Calculated properties

At the r²SCAN level, LaCoN₂ (space group P4/nmm, no. 129) shows a bulk elastic modulus of 155 GPa. At the r²SCAN level, bismuth indate (BiInO₃) (space group Pnma, no. 62) shows a bulk elastic modulus of 148 GPa. At the r²SCAN+rVV10 level, MgHfBr₆ (space group P3̄1c, no. 163) shows a net magnetization of 0.0 μB/atom. At the r²SCAN level, Ag₈Au₂Te₅Br₃₀ (space group P1̄, no. 2) shows a bulk elastic modulus of 8 GPa. At the the study of doping limits (r²SCAN+rVV10, against HSE06's band edges) level, ordered HfPtSn₀.₅Ge₀.₅ (space group R3m, no. 160) shows a Fermi-level limit for hole doping, measured upward from the top of the valence band of -0.76 eV and an n-type Fermi-level limit below EC of -0.18 eV. At the r²SCAN level, Li₂MgNi₃O₈ (space group R3̄m, no. 166) shows a formation energy of -1.6 eV atom⁻¹. At the the study of a defect (r²SCAN, against HSE06's band edges, with one trapped carrier's self-interaction removed) level, a Be substitutional on B in BiGa(BO₃)₂ (space group R3̄, no. 148) shows a formation energy of the defect with the Fermi level at mid-gap, under growth conditions that favour it of 0.13 eV. Experimentally, ZrSe2 (P-3m1) has an ionisation energy of 6.12 eV (single crystal, (001) face, photoemission). At the r²SCAN level, the (100) facet of zirconium(IV) selenide (ZrSe₂) (space group Fd3̄m, no. 227) shows an ionization energy of 5.8 eV. According to r²SCAN, Ni₃IrPt₂ (space group P3m1, no. 156) has a shear modulus of elasticity of 104 GPa and a Young modulus of 273 GPa. According to r²SCAN, CuZnPS₄ (space group I4̄, no. 82) has a ρ_calc of 3.43 g cm⁻³, an energy relative to competing phases of -18 meV/atom and an atomisation energy per atom of 3.46 eV atom⁻¹. At the r²SCAN+rVV10 level, Ba5Bi2Te2 (space group R-3m) shows a bulk elastic modulus of 24 GPa. According to HSE06, AgBS₂ (space group I4̄2d, no. 122) has a theoretical minimum direct band gap of 3.14 eV and a theoretical band-gap energy (incl. SOC) of 2.99 eV. According to r²SCAN, Cs₂Li₂ZrS₄ (space group P4₂/mcm, no. 132) has a bulk elastic modulus of 20 GPa. According to r²SCAN, interstitial He in TiNb5C4 (space group C2/m) has a total magnetic moment of the cell with one extra He atom relative to the pristine cell of 0.00 μB. At the r²SCAN level, Pd₅In₈ (space group Pm3̄m, no. 221) shows a ρ_calc of 9.05 g cm⁻³, an atomisation energy per atom of 3.55 eV atom⁻¹ and an electronic DOS g(EF) of 0.36 per eV per atom. At the GGA-PBEsol level, Li2LaSi2C (space group I4/mmm) shows a ρ_calc of 3.50 g cm⁻³, an energy relative to competing phases of 192 meV/atom and an electronic DOS g(EF) of 0.32 per eV per atom. According to r²SCAN, CrRh₂Te₄ (space group C2/m, no. 12) has a bulk elastic modulus of 64 GPa. In the lab, CaAl2O4 (P21/c) shows a formation enthalpy of -560 kcal/mol (298 K). According to r²SCAN, calcium monoaluminate (CaAl₂O₄) (space group R3̄m, no. 166) has a formation energy of -3.1 eV atom⁻¹. At the r²SCAN level, MgGaAlO₄ (space group Imma, no. 74) shows a V/N of 10 Å^3/atom. According to r²SCAN, YBiAl₂O₆ (space group P2₁/m, no. 11) has a shear modulus of elasticity of 114 GPa and a Young modulus of 288 GPa. According to r²SCAN+rVV10, CaBe2(NH3)2F6 (space group P-3) has a formation energy of -2.2 eV atom⁻¹. According to r²SCAN, Si2As2H7 (space group P21/c) has a ρ_calc of 1.98 g cm⁻³, an energy relative to competing phases of 68 meV/atom and an atomisation energy per atom of 2.83 eV atom⁻¹. At the r²SCAN+U, scaled to measurement level, Mg25Al2O28 (space group R-3m) shows a Mn²⁺ luminescence energy from r2SCAN+U of 1.76 eV. At the HSE06, as a correction to r²SCAN+rVV10 level, LiCd₃InS₅(001) (space group Pm, no. 6) (against: CdS) shows a HSE06 ionization potential of 7.16 eV and a HSE06 electron affinity of 5.06 eV.